Calculated properties

dicobalt boride (Co2B) in I4/mcm was studied in r2SCAN, where its net moment equals 0.9 μB/atom. Measurements on Co2B (I4/mcm) find a net moment of 0.54 μB/atom (at a low temperature, by magnetometry, on a single crystal).